{"compound": "GaN3Sc2", "space_group": "#139", "method": "DFT (PBE)", "crystal density [g/cc]": 5.044, "average nearest-neighbor distance [Å]": 2.175, "lattice parameter along the a axis [Å]": 3.160, "lattice constant c [Å]": 13.29, "mean distance d_avg of the 6 nearest atoms from the Ga site [Å]": 2.217}
{"compound": "O6PbSn2Sr", "space_group": "#121", "method": "DFT (PBE)", "crystal density [g/cc]": 7.540, "average nearest-neighbor distance [Å]": 2.193, "lattice parameter along the a axis [Å]": 5.750, "lattice constant c [Å]": 8.369, "mean distance d_avg of the 12 nearest atoms from the Pb site [Å]": 2.916}
{"compound": "omega-phase Ti", "method": "DFT (PBEsol)", "crystal density [g/cc]": 4.823, "average nearest-neighbor distance [Å]": 2.671, "lattice parameter along the a axis [Å]": 4.515, "lattice constant c [Å]": 2.800, "d_min(Ti–any atom) [Å]": 2.607, "measured": "a = 4.625, c = 2.813 Å (ω, hP2, metastable, decompressed); Ti (α, hexagonal, P63/mmc): density 4.5 g/cm³"}
{"compound": "AlMg2Pd", "space_group": "#216", "method": "DFT (PBEsol)", "crystal density [g/cc]": 4.611, "average nearest-neighbor distance [Å]": 2.771, "lattice parameter along the a axis [Å]": 6.400, "mean distance d_avg of the 8 nearest atoms from the Mg site [Å]": 2.771}
{"compound": "laurite (RuS2)", "method": "DFT (PBE)", "crystal density [g/cc]": 6.087, "average nearest-neighbor distance [Å]": 2.267, "lattice parameter along the a axis [Å]": 5.649, "mean distance d_avg of the 6 nearest atoms from the Ru site [Å]": 2.364, "measured": "density 6.22 g/cm³ (laurite, from X-ray cell), a = 5.58 Å (pyrite)"}
{"compound": "SnCSi", "space_group": "C2/m", "method": "DFT (PBEsol)", "crystal density [g/cc]": 5.173, "average nearest-neighbor distance [Å]": 1.896, "lattice parameter along the a axis [Å]": 11.81, "lattice parameter b [Å]": 3.621, "lattice constant c [Å]": 5.310, "conventional unit-cell parameter β [degrees]": 116.2}
{"compound": "NiO", "space_group": "#129", "method": "rev-vdW-DF2", "crystal density [g/cc]": 5.959, "average nearest-neighbor distance [Å]": 1.901, "lattice parameter along the a axis [Å]": 3.717, "lattice constant c [Å]": 3.014, "mean distance d_avg of the 4 nearest atoms from the Ni site [Å]": 1.901, "measured": "NiO (Fm-3m): density 6.67 g/cm³ (slightly nickel-deficient)"}
{"compound": "Al2BiLaO6", "space_group": "#155", "method": "DFT (PBEsol)", "crystal density [g/cc]": 7.681, "average nearest-neighbor distance [Å]": 2.007, "lattice parameter along the a axis [Å]": 5.356, "lattice constant c [Å]": 13.00, "mean distance d_avg of the 3 nearest atoms from the Bi site [Å]": 2.399}
{"compound": "GeO6Ti2", "space_group": "#5", "method": "DFT (PBEsol)", "remark": "doubtful", "crystal density [g/cc]": 2.852, "lattice parameter b [Å]": 5.595, "lattice constant c [Å]": 5.951, "conventional unit-cell parameter β [degrees]": 92.35}
{"compound": "Hf2N5TaTi2", "space_group": "#160", "method": "DFT (PBE)", "crystal density [g/cc]": 10.94, "average nearest-neighbor distance [Å]": 2.193, "lattice parameter along the a axis [Å]": 3.117, "lattice constant c [Å]": 38.09, "mean distance d_avg of the 6 nearest atoms from the Ta site [Å]": 2.208}
{"compound": "Mg2CdGe3O6", "space_group": "Cm", "method": "r2SCAN meta-GGA", "crystal density [g/cc]": 4.611, "average nearest-neighbor distance [Å]": 1.941, "lattice parameter along the a axis [Å]": 13.54, "lattice parameter b [Å]": 3.073, "lattice constant c [Å]": 8.346, "conventional unit-cell parameter β [degrees]": 99.88}
{"compound": "Na4O4Pt", "space_group": "#87", "method": "DFT (PBE)", "crystal density [g/cc]": 4.688, "average nearest-neighbor distance [Å]": 2.113, "lattice parameter along the a axis [Å]": 7.261, "lattice constant c [Å]": 4.718, "mean distance d_avg of the 4 nearest atoms from the Pt site [Å]": 1.959}
{"compound": "AlGaO6Sc2", "space_group": "#8", "method": "DFT (PBE)", "crystal density [g/cc]": 4.113, "average nearest-neighbor distance [Å]": 1.913, "lattice parameter along the a axis [Å]": 12.26, "lattice parameter b [Å]": 3.205, "lattice constant c [Å]": 5.842, "conventional unit-cell parameter β [degrees]": 95.96}
{"compound": "Zr3N", "space_group": "R-3c", "method": "DFT (PBEsol)", "crystal density [g/cc]": 6.760, "average nearest-neighbor distance [Å]": 2.244, "lattice parameter along the a axis [Å]": 5.611, "lattice constant c [Å]": 15.55, "mean distance d_avg of the 6 nearest atoms from the N site [Å]": 2.244}
{"compound": "Ag2GaLi", "space_group": "#225", "method": "DFT (PBE)", "crystal density [g/cc]": 7.489, "average nearest-neighbor distance [Å]": 2.761, "lattice parameter along the a axis [Å]": 6.377, "mean distance d_avg of the 8 nearest atoms from the Ga site [Å]": 2.761}
{"compound": "CoGePdSi", "space_group": "#31", "method": "DFT (PBE)", "crystal density [g/cc]": 7.829, "average nearest-neighbor distance [Å]": 2.378, "lattice parameter along the a axis [Å]": 3.307, "lattice parameter b [Å]": 5.583, "lattice constant c [Å]": 6.114, "mean distance d_avg of the 9 nearest atoms from the Co site [Å]": 2.582}
{"compound": "PtSe8Sn3", "space_group": "#12", "method": "PBE+D3(BJ)", "crystal density [g/cc]": 6.783, "average nearest-neighbor distance [Å]": 2.646, "lattice parameter along the a axis [Å]": 23.82, "lattice parameter b [Å]": 3.827, "lattice constant c [Å]": 6.611, "conventional unit-cell parameter β [degrees]": 106.0}
{"compound": "MoW3", "space_group": "#40", "method": "r2SCAN meta-GGA", "crystal density [g/cc]": 16.66, "average nearest-neighbor distance [Å]": 2.599, "lattice parameter along the a axis [Å]": 5.069, "lattice parameter b [Å]": 7.136, "lattice constant c [Å]": 7.137, "mean distance d_avg of the 14 nearest atoms from the Mo site [Å]": 2.938}
{"compound": "C3NbV2", "space_group": "#164", "method": "DFT (PBE)", "crystal density [g/cc]": 6.538, "average nearest-neighbor distance [Å]": 2.123, "lattice parameter along the a axis [Å]": 3.032, "lattice constant c [Å]": 7.363, "mean distance d_avg of the 6 nearest atoms from the V site [Å]": 2.107}
{"compound": "LaO6TiY2", "space_group": "#156", "method": "DFT (PBE)", "crystal density [g/cc]": 5.667, "average nearest-neighbor distance [Å]": 2.242, "lattice parameter along the a axis [Å]": 3.686, "lattice constant c [Å]": 11.47, "mean distance d_avg of the 4 nearest atoms from the Ti site [Å]": 2.127}
{"compound": "Ge2Te5Y2", "space_group": "#164", "method": "rVV10", "crystal density [g/cc]": 5.508, "average nearest-neighbor distance [Å]": 3.032, "lattice parameter along the a axis [Å]": 4.365, "lattice constant c [Å]": 17.56, "mean distance d_avg of the 6 nearest atoms from the Y site [Å]": 3.122}
{"compound": "Hf3S4Se4V", "space_group": "#164", "method": "PBE+D3(BJ)", "crystal density [g/cc]": 6.574, "average nearest-neighbor distance [Å]": 2.553, "lattice parameter along the a axis [Å]": 3.588, "lattice constant c [Å]": 23.34, "mean distance d_avg of the 6 nearest atoms from the Hf site [Å]": 2.574}
{"compound": "ScSbGe2Te2", "space_group": "P4mm", "method": "DFT (PBEsol)", "crystal density [g/cc]": 6.788, "average nearest-neighbor distance [Å]": 2.898, "lattice parameter along the a axis [Å]": 3.912, "lattice constant c [Å]": 9.068, "mean distance d_avg of the 9 nearest atoms from the Sb site [Å]": 3.142}
{"compound": "NiPdPtSi", "space_group": "#26", "method": "DFT (PBEsol)", "crystal density [g/cc]": 11.91, "average nearest-neighbor distance [Å]": 2.348, "lattice parameter along the a axis [Å]": 2.750, "lattice parameter b [Å]": 7.115, "lattice constant c [Å]": 5.536, "mean distance d_avg of the 8 nearest atoms from the Ni site [Å]": 2.511}
{"compound": "NbO4V", "space_group": "#119", "method": "DFT (PBEsol)", "crystal density [g/cc]": 4.811, "average nearest-neighbor distance [Å]": 1.969, "lattice parameter along the a axis [Å]": 3.856, "lattice constant c [Å]": 9.647, "d_min(V–any atom) [Å]": 1.971}
{"compound": "LaPt2Si2", "space_group": "#129", "method": "DFT (PBE)", "crystal density [g/cc]": 10.52, "average nearest-neighbor distance [Å]": 2.631, "lattice parameter along the a axis [Å]": 4.322, "lattice constant c [Å]": 9.895, "mean distance d_avg of the 16 nearest atoms from the La site [Å]": 3.292, "measured": "a = 4.291, c = 9.836 Å (polycrystal, 295 K, powder X-ray diffraction)"}
{"compound": "HgSTeZn", "space_group": "#160", "method": "DFT (PBEsol)", "crystal density [g/cc]": 6.647, "average nearest-neighbor distance [Å]": 2.450, "lattice parameter along the a axis [Å]": 4.235, "lattice constant c [Å]": 20.54, "mean distance d_avg of the 4 nearest atoms from the Zn site [Å]": 2.533}
{"compound": "PbSc2Si", "space_group": "#31", "method": "DFT (PBE)", "crystal density [g/cc]": 6.120, "average nearest-neighbor distance [Å]": 2.783, "lattice parameter along the a axis [Å]": 3.869, "lattice parameter b [Å]": 7.915, "lattice constant c [Å]": 5.763, "mean distance between the Sc site and its first-shell neighbors [Å]": 2.879}
{"compound": "HO3Ta", "space_group": "#161", "method": "DFT (PBE)", "crystal density [g/cc]": 8.350, "average nearest-neighbor distance [Å]": 1.572, "lattice parameter along the a axis [Å]": 4.684, "lattice constant c [Å]": 14.44, "mean distance d_avg of the 6 nearest atoms from the H site [Å]": 2.181}
{"compound": "Hf2O8SnZr", "space_group": "#25", "method": "DFT (PBEsol)", "crystal density [g/cc]": 8.679, "average nearest-neighbor distance [Å]": 2.042, "lattice parameter along the a axis [Å]": 3.546, "lattice parameter b [Å]": 7.176, "lattice constant c [Å]": 5.224, "mean distance d_avg of the 4 nearest atoms from the Sn site [Å]": 2.043}
{"compound": "CdMgTe2", "space_group": "#160", "method": "DFT (PBE)", "crystal density [g/cc]": 4.604, "average nearest-neighbor distance [Å]": 2.831, "lattice parameter along the a axis [Å]": 4.646, "lattice constant c [Å]": 22.69, "mean distance d_avg of the 4 nearest atoms from the Te site [Å]": 2.842}
{"compound": "Ba2Br5Cs", "space_group": "#140", "method": "DFT (PBE)", "crystal density [g/cc]": 4.126, "average nearest-neighbor distance [Å]": 3.328, "lattice parameter along the a axis [Å]": 9.095, "lattice constant c [Å]": 15.70, "mean distance d_avg of the 8 nearest atoms from the Ba site [Å]": 3.366, "measured": "Ba2Br5Cs (P21/c): density 4.48 g/cm³ (single crystal, Eu-doped)"}